Computed values

According to PET-OMat-S (machine-learned potential), tetragonal Ga₅P₄As [I4̄] has a mean atomic volume of 21.4 Å^3/atom.

According to PBEsol, orthorhombic Ge [Cmcm] has a mean atomic volume of 24.6 Å^3/atom. As measured, Ge (Fd-3m) has a volume of 22.64 Å³/atom (298 K, diffraction).

According to r2SCAN, orthorhombic Sr₂ZnCuO₄ (strontium zinc copper oxide) [Amm2] has a mean atomic volume of 13.6 Å^3/atom.

At the PBEsol level, tetragonal Mo₂Si (molybdenum silicide) [I4/mcm] shows a mean atomic volume of 14.2 Å^3/atom.

At the AM05 level, tetragonal ScCoRhSi₂ (scandium cobalt rhodium silicide) [I4̄m2] shows a mean atomic volume of 14.2 Å^3/atom.

At the HSE06 level, triclinic ZnSiO₃ [P1̄] shows a mean atomic volume of 12.6 Å^3/atom. Measurements on ZnSiO3 (C2/c) find a volume of 11.05 Å³/atom (diffraction).

According to vdW-DF3-opt2, Al6P2AsSb3 [P3m1] has a mean atomic volume of 25.3 Å^3/atom.

According to r2SCAN, Sr2AgMg [Amm2] has a mean atomic volume of 35.6 Å^3/atom.

According to PBEsol, orthorhombic LaGe₅ (lanthanum germanide) [Immm] (+1.5% biaxial strain in the (100) plane) has a mean atomic volume of 20.9 Å^3/atom.

According to AM05, orthorhombic NbZrTa₂N₄ (niobium zirconium tantalum nitride) [Pmm2] has a mean atomic volume of 10.8 Å^3/atom.

According to rev-vdW-DF2, hexagonal SnSTe [P6₃mc] has a mean atomic volume of 27.5 Å^3/atom.

At the PET-MAD-S 1.6+D3(BJ) (machine-learned potential) level, monoclinic Hg₄At₃Br₅ [Cm] shows a mean atomic volume of 35.9 Å^3/atom.